Benchmark for Eu(SCN)2 (C2/c)

### Volume
| source | value | notes |
|---|---|---|
| measured | 18.84 Å³/atom | diffraction |
| r²SCAN | 18.44 Å³/atom | calculated |